Ag (space group #229) by PBEsol -> volume 16.7 Å³/atom; vs expt.: Ag (Fm-3m): volume = 17.05 Å³/atom (293 K, diffraction)
tetragonal BaFe2As2 (space group I4/mmm) by PET-OMAD-S (machine-learned potential) -> volume 18.9 Å³/atom; vs expt.: volume = 20.43 Å³/atom (293 K, diffraction)
AlGa2InSe6 (space group #146), -2% uniaxial strain along [0001] by optB88-vdW -> volume 23.4 Å³/atom
D0a Ni3Ta, +1% uniaxial strain along [001] by PBE -> volume 12.4 Å³/atom; vs expt.: unstrained Ni3Ta (Pmmn): volume = 12.34 Å³/atom (diffraction)
Re2TiTa (space group #10) by PET-MAD-S 1.6 (machine-learned potential) -> volume 15.7 Å³/atom
cubic perovskite ZrPbO3 by revPBE -> volume 14.9 Å³/atom; vs expt.: ZrPbO3 (Pbam): volume = 14.25 Å³/atom (300 K, diffraction)
GaFe2O4 (space group #74), -2.4% biaxial strain in the (001) plane by PBE -> volume 10.5 Å³/atom
Sb2O5 (space group #14), at 10 GPa by r2SCAN -> volume 10.8 Å³/atom; vs expt.: Sb2O5 (C2/c) at ambient pressure: volume = 11.37 Å³/atom (diffraction)
GeSi3O8 (space group #12), +2% uniaxial strain along [001] by SevenNet-l3i5 (machine-learned potential) -> volume 8.5 Å³/atom
InN (space group P-6m2), at 3 GPa by PET-OMat-S (machine-learned potential) -> volume 13.3 Å³/atom; vs expt.: InN (P63mc) at ambient pressure: volume = 15.39 Å³/atom (diffraction)
Ni2H (space group #166) by optB88-vdW -> volume 7.9 Å³/atom
NaSnP (space group P4/nmm) by MACE-MPA-0 (machine-learned potential) -> volume 27.7 Å³/atom
PdPtMg2 (space group #225), -1% uniaxial strain along [111] by PBE -> volume 15.9 Å³/atom
MoW2 (space group #67), +1.2% biaxial strain in the (001) plane by LDA -> volume 15.6 Å³/atom
PdAu (space group R-3m), -1% biaxial strain in the (10-10) plane by PBEsol -> volume 15.6 Å³/atom
ZrS2 (space group #225) by PBEsol -> volume 19.7 Å³/atom
HgCdSeTe (space group #156) by PBEsol -> volume 31.5 Å³/atom
SnAuNi2 (space group #63), +1.2% biaxial strain in the (001) plane by PET-MAD-S 1.6 (machine-learned potential) -> volume 14.6 Å³/atom
delta-HfN by PBE -> volume 11.7 Å³/atom; vs expt.: volume = 11.53 Å³/atom (diffraction)
MoNbS4 (space group P-6m2) by GFN1-xTB (tight binding) -> volume 17.0 Å³/atom
La3GeN3O2 (space group #42) by r2SCAN -> volume 14.8 Å³/atom
SiGe (space group P3m1) by PBE -> volume 22.0 Å³/atom
VHfSi2 (space group Pmmm) by LDA -> volume 14.5 Å³/atom
GaCsO2 (space group #227), at 10 GPa by PBEsol -> volume 16.9 Å³/atom